Computed values

| Crystal | Space group | Case | Method | Remark | Result | experiment |
|---|---|---|---|---|---|---|
| MoSSe | - | neutral Va_S in a sheet, 36-atom supercell | GGA-PBE | doubtful | electron affinity 4.09 eV | - |
| In2Ga2AlAs5 | Cm | (010) face, 4.1 Å thick film | HSE06@PBE | - | computed smallest direct gap 2.422 eV | - |
| CsICl2 | R-3m | (11-20) surface, 9.0 Å film | HSE06@PBE | - | ionization potential 6.37 eV | - |
| TiMoS2Se2 | P3m1 | As_S (next to 3 Mo), 1/8 substitution | r²SCAN+rVV10 | - | density of states within about 0.4 eV of the Fermi level 0.351 states/eV per atom | - |
| face-centered cubic iridium | - | - | revPBE | - | volume 14.6 Å³ per atom | volume 14.15 Å³/atom (diffraction) |
| wurtzite aluminum nitride | - | (10-10) face, 10.7 Å thick film | PBE+D3 | - | ionization potential 5.55 eV | AlN (P63mc): ionisation energy 9.5 eV (air-exposed epitaxial film, unchanged after sputter and anneal, synchrotron ARUPS) |
| Mo2S3Se | P2_1/m | Br_Se, 1/4 substitution | r²SCAN+D3(BJ) | - | lattice constant a 5.551 Å; lattice constant b 3.205 Å; lattice constant c 12.57 Å; mean distance from the doped site to its 3 nearest neighbours 2.652 Å; change in volume per atom 0.450 % | - |
| TaTiS2Se2 | C2/m | 2D form, layer count 2 | r²SCAN | - | density of states within about 0.2 eV of the Fermi level 0.407 states/eV per atom | - |
| BiSbSeTe2 | R3m | - | PBE+D3(BJ) | - | elastic constant C33 48.49 GPa; elastic constant C44 31.91 GPa; Poisson's ratio (Hill average) 0.240 | - |
| HfTiO4 (hafnium titanate) | Pmc2_1 | Nb_Ti, 1/4 substitution | SevenNet-l3i5 (machine-learned potential) | - | substitution energy 1.45 eV | - |
| SrMg2N2 | P-3m1 | (11-20) face, 5.5 Å thick film | GGA-PBE | - | mean distance to the nearest neighbour 2.203 Å; distance between the film's outermost nuclei 3.873 Å; shortest distance between two atoms 2.053 Å | - |
| orthorhombic magnesium silicon nitride | Pna2_1 | (100) face, 10.6 Å thick film | PBE0@PBE | - | computed band gap 4.24 eV | bulk MgSiN2 (wurtzite-type superstructure, orthorhombic, Pna21): band gap 5.6 eV (powder, X-ray absorption and emission spectroscopy) |
| InGaSb2 | P3m1 | (11-20) face, 4.5 Å thick film | GGA-PBEsol | - | surface energy 0.37 J/m² | - |
| BN (boron nitride) | - | 2D form | revPBE | - | electron affinity 1.31 eV | - |
| purple plague (AuAl2) | Fm-3m | (111) face, 10.4 Å thick film | r²SCAN | - | surface energy 1.23 J/m² | - |
| Si3GeSn2 | P3m1 | (11-20) face, 6.3 Å layer with hydrogen surface passivation | GGA-PBE | - | ionization potential 4.74 eV | - |